Computed values

| formula | symmetry | theory | remark | result | observed |
|---|---|---|---|---|---|
| SnTi2MgO6 | P-3, trigonal | r2SCAN+rVV10 | - | net spin moment 0.00 μB per atom | - |
| GaSiSe | R-3m, rhombohedral | r2SCAN+rVV10 | - | D_calc 4.25 g/cc; energy relative to competing phases 4 meV/atom; cohesive energy 3.96 eV atom⁻¹ | - |
| Sc2CF2 | P-3m1, trigonal | r2SCAN+rVV10 | - | bulk modulus B_0 89 GPa | - |
| TaCsCl6 | F-43m, cubic | rev-vdW-DF2 | the crystal is unstable | hydrolysis reaction energy ΔE for HCl generation -0.37 eV per H₂O | - |
| SrI2 | P63/m, hexagonal | r2SCAN+rVV10 | - | volume 49.6 Å^3/atom | SrI2 (Pbca): volume = 41.18 Å³/atom (diffraction) |
| zinc-blende NaCl | - | PBE | - | D_calc 1.59 g/cc; cohesive energy 3.04 eV atom⁻¹ | NaCl (Fm-3m): cohesive energy = 153 kcal/mol, or 3.32 eV per atom; NaCl (halite, Fm-3m): density = 2.16 g/cm³ (298 K) |
| MgSeO3 | Pnma, orthorhombic | r2SCAN+rVV10 | - | E_f -1.81 eV atom⁻¹ | MgSeO3 (phase not stated): formation enthalpy = -899.75 kJ/mol, or -1.8651 eV/atom (298 K) |
| NiSr2H4 | P213, cubic | r²SCAN | - | electronic part of the relative permittivity at the r²SCAN level 5.75 | - |
| IrCuTeSe3 | P21, monoclinic | r²SCAN | - | E_f -0.25 eV atom⁻¹ | - |
| PtNdSb | P63mc, hexagonal | PBE | 4f moments left out | net spin moment 0.00 μB per atom | - |
| CsMo2O11P2 | P21/c, monoclinic | r2SCAN+U | - | E_f -2.29 eV atom⁻¹ | - |
| OsV2B2 | P4/mbm, tetragonal | PBE | - | volume 10.2 Å^3/atom | - |
| Rb2FeF5 | P4/mmm | r²SCAN | - | max. atomic moment 3.97 Bohr magnetons; net magnetization 0.00 T; energy gain of the FM state over the most stable alternative spin configuration -67.5 meV per magnetic atom | Rb2FeF5 (Pnma): ordered moment = 3.5 μB (for Fe, extrapolated to 0 K) |
| TiFe3CuS4 | P-43m, cubic | r²SCAN | - | E_f -0.64 eV atom⁻¹ | - |
| Ni4Mn4H | I4/mmm, tetragonal | r²SCAN | - | D_calc 7.44 g/cc; energy relative to competing phases 23 meV/atom; cohesive energy 4.00 eV atom⁻¹; density of states at the Fermi level 0.34 per eV per atom | - |
| TcO5S | C2/c, monoclinic | r²SCAN | - | volume 12.6 Å^3/atom | - |
| NaGaO2 | Pna21 | PBE | - | D_calc 3.78 g/cc; energy relative to competing phases -158 meV/atom; cohesive energy 4.34 eV atom⁻¹ | density = 3.91 g/cm³ (β-NaFeO2 type) |
| alpha-Bi2Te3 | - | HSE06 | - | calculated E_g (direct) 0.86 eV | smallest direct gap = 0.18 eV |
| CdLi2O2 | Fdd2, orthorhombic | r²SCAN | - | E_f -1.64 eV atom⁻¹ | - |
| Li2CaC2O6 | R-3, rhombohedral | HSE06 | - | calculated E_g (direct) 7.09 eV | - |
| Ni5Nb3Sb5 | Imm2, orthorhombic | PBE | - | volume 20.1 Å^3/atom | - |
| MgBaLi3 | I4mm, tetragonal | r²SCAN | - | D_calc 1.92 g/cc; energy relative to competing phases 67 meV/atom; cohesive energy 1.66 eV atom⁻¹; density of states at the Fermi level 0.70 per eV per atom | - |
| CrScS3 | R-3, rhombohedral | r²SCAN | the magnetic order is undecided | max. atomic moment 2.75 Bohr magnetons; net magnetization 0.37 T; energy gain of the FM state over the most stable alternative spin configuration 0.0 meV per magnetic atom | - |
| LaBaAgTe3 | Cmcm, orthorhombic | HSE06 | - | calculated E_g (direct) 1.84 eV | - |
| SnNi4Mn2Sb | R-3m, rhombohedral | r²SCAN | - | E_f -0.22 eV atom⁻¹ | - |
| KV2O4 | C2/m | PBE | - | E_f -2.22 eV atom⁻¹ | - |
| TiCuSbTe2 | P-3m1, trigonal | r2SCAN+D4 | - | D_calc 6.48 g/cc; energy relative to competing phases 114 meV/atom; density of states at the Fermi level 0.49 per eV per atom | - |
| P4TeS4 | P21, monoclinic | r2SCAN+D4 | - | D_calc 2.60 g/cc | - |
| RhCeGe3 | I4mm, tetragonal | r²SCAN | - | volume 19.5 Å^3/atom | - |
| PtCu2Cl6 | R-3, rhombohedral | r2SCAN+rVV10 | - | energy relative to competing phases 19 meV/atom | - |
| KTlMnCl6 | R3 | r2SCAN+U | - | volume 27.9 Å^3/atom | - |
| NbInF6 | Fm-3m, cubic | PBE | - | volume 26.7 Å^3/atom | - |